Simulation summary

* V3In (P63/mmc): PBEsol volume 15.1 Å^3/atom
* CaRhP (P42/mmc): LDA (remark: doubtful: it includes the strain energy of another functional's geometry) formation energy per atom -0.47 eV per atom
* aluminum orthotantalate (Cmc21): SevenNet-l3i5 (machine-learned potential) formation energy per atom -2.70 eV per atom
* C4H4Cl2 (P-1): r2SCAN+D3(BJ) volume 13.1 Å^3/atom
* chromium thiobromide (Pmmn), in the CrSCl lattice: HSE06 max. atomic spin moment m_s 2.810 μ_B [experiment: unstrained CrSBr (orthorhombic FeOCl-type, Pmmn): ordered moment 3.09 μB (for Cr, 1.8 K, neutron powder diffraction)]
* magnesium indate (Cmce): HSEsol theoretical band gap E_g 2.15 eV
* Bi2Ta2O7 (Fd-3m): mBEEF average DOS within approximately ±0.4 eV of the Fermi level 0.554 states/eV per atom
* C4H5BrClN3 (P-1): r2SCAN+D3(BJ) (remark: doubtful) electron band mass 3.90 m₀
* LuCrB4 (Cmmm): PET-OMat-S (machine-learned potential) B_0 218 GPa
* Rh4Ir6NiRu (P-1): PET-OMat-S (machine-learned potential) volume 14.0 Å^3/atom
* Pb4Fe3O8Cl (P4/mmm), under 12 GPa: WC spin polarization ratio near the Fermi energy -64.75 %, max. atomic spin moment m_s 3.620 μ_B [experiment: Pb4Fe3O8Cl (P4/mmm): ordered moment 3.94 μB (for Fe, at 10 K, by neutron diffraction, on a powder)]
* distrontium iridium tetroxide (P4/mmm), ε_biax = -3% in the (100) plane, all other strains zero: PBEsol theoretical band gap E_g 0.00 eV [experiment: unstrained Sr2IrO4 (layered perovskite, K2NiF4 type, I41/acd): band gap 0.7 eV (77 K, scanning tunnelling spectroscopy)]
* RhPd4Zn5 (P4/mmm), +1% [001] uniaxial strain: PBEsol average DOS within approximately ±0.2 eV of the Fermi level 0.283 states/eV per atom, strain energy per atom 0.576 meV per atom, uniaxial stress (tension positive) 1.309 GPa
* copper tantalum selenide (I-42m): PET-OMat-S (machine-learned potential) volume 22.3 Å^3/atom
* Ga2AlAs2Bi (P3m1): WC volume 25.7 Å^3/atom
* In2Ga5As5Sb2 (R3m): optPBE-vdW volume 27.6 Å^3/atom